DFT results

RaSi (Cmcm, no. 63) was studied in DFT (r2SCAN), where its modulus of rigidity equals 19 GPa and its Young's modulus of elasticity equals 48 GPa.
Within DFT (r2SCAN), Mg2ZnAs2 (P3m1) is found to have a modulus of rigidity of 30 GPa and a Young's modulus of elasticity of 78 GPa.
Within r²SCAN+U, MgV5O10 (P1, no. 1) is found to have a modulus of rigidity of 76 GPa and a Young's modulus of elasticity of 195 GPa.
CeThN2 (R-3m) was studied in DFT (r2SCAN), where its modulus of rigidity equals 84 GPa and its Young's modulus of elasticity equals 210 GPa.
Within r²SCAN+U, Cs3Mn3V4O16 (P-1, no. 2) is found to have a modulus of rigidity of 21 GPa and a Young's modulus of elasticity of 52 GPa.
cubic barium stannate was studied in DFT (r2SCAN), where its modulus of rigidity equals 103 GPa and its Young's modulus of elasticity equals 253 GPa. In experiments on BaSnO3 (Pm-3m), the shear modulus is 99.9 GPa (polycrystal, 95% dense, ultrasonic pulse-echo) and the Young's modulus is 244 GPa (ceramic, 298 K, 95% dense).
Within DFT (r2SCAN), Mn2Al3 (P4132, no. 213) is found to have a modulus of rigidity of 62 GPa and a Young's modulus of elasticity of 149 GPa.
Within r²SCAN+rVV10, TiTe4 (P4/mcc) is found to have a modulus of rigidity of 24 GPa and a Young's modulus of elasticity of 58 GPa.
Within r²SCAN+U+rVV10, LiV(PO4)(OH) (P-1, no. 2) is found to have a modulus of rigidity of 63 GPa and a Young's modulus of elasticity of 156 GPa.
AgMg2GaS4 (I-42m, no. 121) was studied in DFT (r2SCAN), where its modulus of rigidity equals 21 GPa and its Young's modulus of elasticity equals 57 GPa.
Within DFT (r2SCAN), Ba2ZnSi2O7 (C2/c, no. 15) is found to have a modulus of rigidity of 36 GPa and a Young's modulus of elasticity of 95 GPa.
orthorhombic perovskite samarium orthoferrite was studied in DFT (r2SCAN), where its modulus of rigidity equals 85 GPa and its Young's modulus of elasticity equals 221 GPa.
Mn2Ga5 (P4/mbm, no. 127) was studied in DFT (r2SCAN), where its modulus of rigidity equals 60 GPa and its Young's modulus of elasticity equals 147 GPa.
Within r²SCAN+rVV10, CuGaSnS4 (Imma, no. 74) is found to have a modulus of rigidity of 40 GPa and a Young's modulus of elasticity of 103 GPa.
Within DFT (r2SCAN), cubic germanium telluride (Fm-3m, no. 225) is found to have a modulus of rigidity of 45.8 GPa and a Young's modulus of elasticity of 106 GPa. When GeTe (R3m) is measured, the shear modulus is 20 GPa (resonant ultrasound spectroscopy at room temperature) and the Young's modulus is 50.9 GPa (resonant ultrasound spectroscopy at room temperature).
Mo2S3 (P21/m) was studied in DFT (r2SCAN), where its modulus of rigidity equals 65 GPa and its Young's modulus of elasticity equals 162 GPa.
Within r²SCAN+rVV10, MgCr2Se4 (Fd-3m, no. 227) is found to have a modulus of rigidity of 28 GPa and a Young's modulus of elasticity of 76 GPa.
Within r²SCAN+U, K2Zr2O5 (Pnna, no. 52) is found to have a modulus of rigidity of 43 GPa and a Young's modulus of elasticity of 110 GPa.
Within DFT (r2SCAN), MnPd4Al3 (R-3m) is found to have a modulus of rigidity of 52 GPa and a Young's modulus of elasticity of 141 GPa.
Within r²SCAN+rVV10, Li2PdGa (F-43m, no. 216) is found to have a modulus of rigidity of 32 GPa and a Young's modulus of elasticity of 84 GPa.
Mg2Ga2Te5 (P-3m1, no. 164) was studied in r²SCAN+rVV10, where its modulus of rigidity equals 18 GPa and its Young's modulus of elasticity equals 46 GPa.
Within DFT (r2SCAN), Ti2ReAl3 (P63/mmc) is found to have a modulus of rigidity of 101 GPa and a Young's modulus of elasticity of 248 GPa.
ZnSnSbP (Cc, no. 9) was studied in r²SCAN+rVV10, where its modulus of rigidity equals 34 GPa and its Young's modulus of elasticity equals 87 GPa.
Within r²SCAN+U, Mg3FeO4 (Pm-3m) is found to have a modulus of rigidity of 84 GPa and a Young's modulus of elasticity of 217 GPa.
Sr3Pd4As4 (Pmmm, no. 47) was studied in DFT (r2SCAN), where its modulus of rigidity equals 37 GPa and its Young's modulus of elasticity equals 96 GPa.
Within DFT (r2SCAN), Nb3SeS3 (P63/m) is found to have a modulus of rigidity of 50 GPa and a Young's modulus of elasticity of 125 GPa.
Within r²SCAN+rVV10, CsHS2O7 (P-1) is found to have a modulus of rigidity of 8 GPa and a Young's modulus of elasticity of 20 GPa.
Within DFT (r2SCAN), NaCl-type zirconium monoarsenide is found to have a modulus of rigidity of 68 GPa and a Young's modulus of elasticity of 173 GPa.
Within DFT (r2SCAN), V3GaN (Cmcm, no. 63) is found to have a modulus of rigidity of 95 GPa and a Young's modulus of elasticity of 237 GPa.
Ta5B6 (Cmmm, no. 65) was studied in DFT (r2SCAN), where its modulus of rigidity equals 228 GPa and its Young's modulus of elasticity equals 548 GPa.
rubidium iron pyrophosphate (P21/c, no. 14) was studied in r²SCAN+U, where its modulus of rigidity equals 39 GPa and its Young's modulus of elasticity equals 97 GPa.
Within DFT (r2SCAN), w-BN (P63mc) is found to have a modulus of rigidity of 405 GPa and a Young's modulus of elasticity of 903 GPa. As measured, BN (cubic, F-43m) has a shear modulus of 405 GPa (polycrystal, 298 K). As measured, BN (α, P63/mmc) has a Young's modulus of 33.73 GPa (ceramic, 298 K, hot-pressed, perpendicular to pressing direction).